Computed values

Crystal & Space group & Case & Method & Remark & Result & measured \\
\hline
HfZrNb$_2$O$_8$ & Pm, #6 & -0.75% uniaxial strain along [001] & DFT-PBEsol & - & a 5.356 Å; unit-cell edge length b 3.289 Å; lattice parameter c 7.750 Å; crystal density 7.414 g/cm3; average distance from each atom to its closest neighbor 2.063 Å; distance from niobium to the closest atom in its first coordination shell 2.042 Å & - \\
Mg$_2$CdZn$_2$Se$_5$ & R3m, #160 & - & rSCAN & doubtful: it includes the strain energy of another functional's geometry & formation enthalpy -1.05 eV per atom & - \\
Ga$_5$PAs$_4$ & R3m, #160 & - & r2SCAN+D3(BJ) & - & electron band mass 0.08 m_0 & - \\
CuCrS2 & P-3m1 & - & DFT (LDA) & - & maximum atom-resolved spin moment 2.962 μ_B & CuCrS2 (R3m): ordered moment = 2.37 μB (for Cr, by neutron diffraction) \\
FeGa$_2$ & P4/mmm, #123 & on the lattice of FeSi2 & DFT-PBE & - & lowest q = 0 optical phonon frequency ν$_{opt}$ (minus sign if imaginary) 143.8 cm⁻¹ & - \\
Zr$_4$CoCu & I422, #97 & - & MACE-MPA-0 (machine-learned potential) & - & lowest q = 0 optical phonon frequency ν$_{opt}$ (minus sign if imaginary) 70.50 cm⁻¹ & - \\
SnSi$_3$ & P3m1, #156 & at 1.5 GPa & DFT-r2SCAN & - & a 3.976 Å; lattice parameter c 26.71 Å; crystal density 3.686 g/cm3; average distance from each atom to its closest neighbor 2.419 Å & - \\
TiMo$_2$Co$_2$Si$_3$ & Cmcm, #63 & at 4 GPa & DFT-PBE & - & distance from Mo to its farthest first-shell neighbor 3.142 Å; ΔV/V -1.802 % & - \\
BaPd$_2$P$_2$ & P4/mmm, #123 & - & DFT-PBEsol & - & mean atomic volume 19.9 Å3/atom & - \\
WSSe & - & sheet, +0.8% biaxial strain in its plane & HSE06@PBE & doubtful & electron affinity χ 3.16 eV & - \\
NbMoCr$_2$N$_2$ & P4mm, #99 & - & RPBE & - & theoretical band-gap energy 0.00 eV & - \\
Nb$_3$VC$_3$Si & P3m1, #156 & - & DFT-PBE & - & a 3.130 Å; lattice parameter c 22.72 Å; crystal density 6.786 g/cm3; average distance from each atom to its closest neighbor 2.228 Å & - \\
zinc-blende HgSe & - & -2.4% biaxial strain in the (111) plane & Stillinger-Weber (force field) & - & E(ε) − E(0) 8.995 meV atom⁻¹; ⟨σ$_∥$⟩ (tension positive) -2.174 GPa & - \\
Bi$_5$AlGa$_4$ & I$\bar{4}$ & - & PET-MAD-S 1.6 (machine-learned potential) & - & mean atomic volume 32.2 Å3/atom & - \\
layered Li2MnO3 & C2/m & at 9 GPa & DFT (LDA) & - & theoretical minimum direct band gap 1.478 eV & Li2MnO3 (C2/m) at ambient pressure: band gap = 2.17 eV (powder, diffuse reflectance) \\
spinel Ni$_3$O$_4$ & - & - & AM05 & doubtful & electronic DOS in a window of about ±0.4 eV centered on the Fermi energy 0.565 states/eV per atom; spin polarization near the Fermi level -46.68 %; maximum atom-resolved spin moment 0.818 μ_B & - \\
LuYOsAg & F$\bar{4}$3m, #216 & - & PET-MAD-S 1.6 (machine-learned potential) & - & mean atomic volume 20.7 Å3/atom & - \\
CsK$_3$ & Fm$\bar{3}$m, #225 & - & DFT-PBE & doubtful & mean atomic volume 80.8 Å3/atom & - \\
NiAs-type BaO & - & -0.8% uniaxial strain along [1-100] & vdW-DF & - & mean atomic volume 21.7 Å3/atom & - \\
Cu$_3$In$_2$AlO$_6$ & C2/m, #12 & +2% uniaxial strain along [100] & DFT-PBEsol & doubtful & hole effective mass m$_h$* harmonically averaged over directions 3.344 m_0 & - \\
B2 AlCo & Pm$\bar{3}$m, #221 & - & DFT-PBEsol & - & electronic DOS in a window of about ±0.2 eV centered on the Fermi energy 0.455 states/eV per atom; average Fermi velocity 3.066 10⁵ m/s & - \\
Re$_4$S$_5$Se$_3$ & P3m1, #156 & - & PET-MAD-S 1.6 (machine-learned potential) & doubtful: it includes the strain energy of another functional's geometry & formation enthalpy -0.24 eV per atom & - \\
NaBH$_4$ & Cmcm, #63 & - & HSE06@PBE & - & theoretical band-gap energy 7.85 eV & - \\
3C-SiC & - & +2.25% biaxial strain in the (110) plane & DFT-PBE & - & mean atomic volume 10.9 Å3/atom & unstrained SiC (F-43m): volume = 10.35 Å³/atom (diffraction) \\